FeGe (P4/mmm); r2SCAN; maximum local magnetic moment: 1.93 μ_B; saturation magnetization: 0.00 T; magnitude of the spin polarization at the Fermi level: 0.00 %; energy change from FM to the most stable non-FM ordering: -8 meV per magnetic atom; vs experiment: FeGe (cubic B20, P213): saturation moment per atom = 0.5 μB; FeGe (hexagonal, P6/mmm): ordered moment = 1.67 μB (for Fe, 4.2 K)